TiLaSbO$_{6}$ (space group P312) by Boltzmann equation in r²SCAN -> Wigner coherence term as a fraction of the total lattice thermal conductivity at 300 K (r2SCAN, Boltzmann transport) 4.90 %, lattice thermal conductivity anisotropy ratio κ$_{max}$/κ$_{min}$ at 300 K (BTE, r2SCAN) 1.24, minimum principal component of κ$_{ph}$(300 K) from the BTE at the r²SCAN level 4.28 W m-1 K-1, ⟨Γ/ω⟩ (phonon BTE, r2SCAN, 300 K) 2.02 %, avg. lattice thermal conductivity (LTC) at 300 K with the r2SCAN meta-GGA 4.96 W m-1 K-1
Zr$_{2}$La$_{2}$O$_{7}$ (space group Fd-3m) by Boltzmann equation in r²SCAN -> Wigner coherence term as a fraction of the total lattice thermal conductivity at 300 K (r2SCAN, Boltzmann transport) 22.91 %, lattice thermal conductivity anisotropy ratio κ$_{max}$/κ$_{min}$ at 300 K (BTE, r2SCAN) 1.00, minimum over directions of the r2SCAN lattice thermal conductivity (LTC) at 300 K 2.44 W m-1 K-1, ⟨Γ/ω⟩ (phonon BTE, r2SCAN, 300 K) 4.51 %, κ$_{l}$,avg (300 K, phonon BTE, r2SCAN) 2.44 W m-1 K-1 [experimental value: thermal conductivity = 2.14 W/(m K) (polycrystal, 95.5% dense, 295 K, laser flash)]
InTa3O9 (space group P21/m) by Boltzmann equation in r²SCAN -> Wigner coherence term as a fraction of the total lattice thermal conductivity at 300 K (r2SCAN, Boltzmann transport) 26.98 %, lattice thermal conductivity anisotropy ratio κ$_{max}$/κ$_{min}$ at 300 K (BTE, r2SCAN) 2.12, minimum over directions of the r2SCAN lattice thermal conductivity (LTC) at 300 K 1.88 W m-1 K-1, ⟨Γ/ω⟩ (phonon BTE, r2SCAN, 300 K) 3.67 %, κ$_{l}$,avg (300 K, phonon BTE, r2SCAN) 2.79 W m-1 K-1
Sn$_{2}$TiO$_{4}$ (space group P4$_{2}$/mbc) by Boltzmann equation in r²SCAN -> Wigner coherence term as a fraction of the total lattice thermal conductivity at 300 K (r2SCAN, Boltzmann transport) 17.00 %, lattice thermal conductivity anisotropy ratio κ$_{max}$/κ$_{min}$ at 300 K (BTE, r2SCAN) 2.68, minimum principal component of κ$_{ph}$(300 K) from the BTE at the r²SCAN level 2.14 W m-1 K-1, ⟨Γ/ω⟩ (phonon BTE, r2SCAN, 300 K) 5.70 %, avg. lattice thermal conductivity (LTC) at 300 K with the r2SCAN meta-GGA 3.3 W m-1 K-1
Ga$_{4}$CdAs$_{4}$S (space group R3m) by Boltzmann equation in r²SCAN+rVV10 -> Wigner coherence term as a fraction of the total lattice thermal conductivity at 300 K (r2SCAN, Boltzmann transport) 0.75 %, lattice thermal conductivity anisotropy ratio κ$_{max}$/κ$_{min}$ at 300 K (BTE, r2SCAN) 2.04, vdW-corrected r2SCAN phonon thermal conductivity κ$_{ph}$ in the direction of poorest heat conduction at 300 K 9.05 W m-1 K-1, ⟨Γ/ω⟩ (phonon BTE, r2SCAN, 300 K) 0.73 %, κ$_{l}$,avg (300 K, phonon BTE, r2SCAN) 15.32 W m-1 K-1
SrCaMgP2 (space group Cmc21) by Boltzmann equation in r²SCAN+rVV10 -> Wigner coherence term as a fraction of the total lattice thermal conductivity at 300 K (r2SCAN, Boltzmann transport) 4.40 %, lattice thermal conductivity anisotropy ratio κ$_{max}$/κ$_{min}$ at 300 K (BTE, r2SCAN) 1.71, minimum principal component of κ$_{ph}$(300 K) from the BTE at the r²SCAN level 2.62 W m-1 K-1, ⟨Γ/ω⟩ (phonon BTE, r2SCAN, 300 K) 1.58 %, direction-averaged lattice thermal conductivity κ$_{L}$ at 300 K from dispersion-corrected r2SCAN 3.49 W m-1 K-1
Al$_{4}$SrO$_{7}$ (space group C2/c) by Boltzmann equation in r²SCAN -> Wigner coherence term as a fraction of the total lattice thermal conductivity at 300 K (r2SCAN, Boltzmann transport) 6.61 %, lattice thermal conductivity anisotropy ratio κ$_{max}$/κ$_{min}$ at 300 K (BTE, r2SCAN) 1.57, minimum over directions of the r2SCAN lattice thermal conductivity (LTC) at 300 K 7.04 W m-1 K-1, ⟨Γ/ω⟩ (phonon BTE, r2SCAN, 300 K) 1.14 %, κ$_{l}$,avg (300 K, phonon BTE, r2SCAN) 8.42 W m-1 K-1
Cu$_{4}$GeO$_{4}$ (space group P4$_{2}$/n) by Boltzmann equation in r²SCAN -> Wigner coherence term as a fraction of the total lattice thermal conductivity at 300 K (r2SCAN, Boltzmann transport) 15.29 %, lattice thermal conductivity anisotropy ratio κ$_{max}$/κ$_{min}$ at 300 K (BTE, r2SCAN) 1.36, minimum principal component of κ$_{ph}$(300 K) from the BTE at the r²SCAN level 1.73 W m-1 K-1, ⟨Γ/ω⟩ (phonon BTE, r2SCAN, 300 K) 3.30 %, κ$_{l}$,avg (300 K, phonon BTE, r2SCAN) 2.14 W m-1 K-1
NaAlTe2 (space group I4/mcm) by Boltzmann equation in r²SCAN+rVV10 -> Wigner coherence term as a fraction of the total lattice thermal conductivity at 300 K (r2SCAN, Boltzmann transport) 13.97 %, lattice thermal conductivity anisotropy ratio κ$_{max}$/κ$_{min}$ at 300 K (BTE, r2SCAN) 3.77, minimum principal component of κ$_{ph}$(300 K) from the BTE at the r²SCAN level 0.53 W m-1 K-1, ⟨Γ/ω⟩ (phonon BTE, r2SCAN, 300 K) 6.84 %, κ$_{l}$,avg (300 K, phonon BTE, r2SCAN) 1.01 W m-1 K-1
NbGa$_{3}$Ba$_{3}$Si$_{2}$O$_{14}$ (space group P321) by Boltzmann equation in r²SCAN -> Wigner coherence term as a fraction of the total lattice thermal conductivity at 300 K (r2SCAN, Boltzmann transport) 14.00 %, lattice thermal conductivity anisotropy ratio κ$_{max}$/κ$_{min}$ at 300 K (BTE, r2SCAN) 1.50, minimum principal component of κ$_{ph}$(300 K) from the BTE at the r²SCAN level 2.37 W m-1 K-1, mode-averaged phonon linewidth normalized by frequency at 300 K with the r2SCAN meta-GGA 2.5 %, κ$_{l}$,avg (300 K, phonon BTE, r2SCAN) 2.76 W m-1 K-1
Cr$_{3}$GaMg$_{2}$S$_{8}$ (space group R-3m) by Boltzmann equation in r²SCAN -> Wigner coherence term as a fraction of the total lattice thermal conductivity at 300 K (r2SCAN, Boltzmann transport) 2.58 %, ⟨Γ/ω⟩ (phonon BTE, r2SCAN, 300 K) 0.86 %
PtPb$_{2}$O$_{4}$ (space group Pbam) by Boltzmann equation in r²SCAN -> Wigner coherence term as a fraction of the total lattice thermal conductivity at 300 K (r2SCAN, Boltzmann transport) 8.94 %, ⟨Γ/ω⟩ (phonon BTE, r2SCAN, 300 K) 2.61 %, avg. lattice thermal conductivity (LTC) at 300 K with the r2SCAN meta-GGA 2.45 W m-1 K-1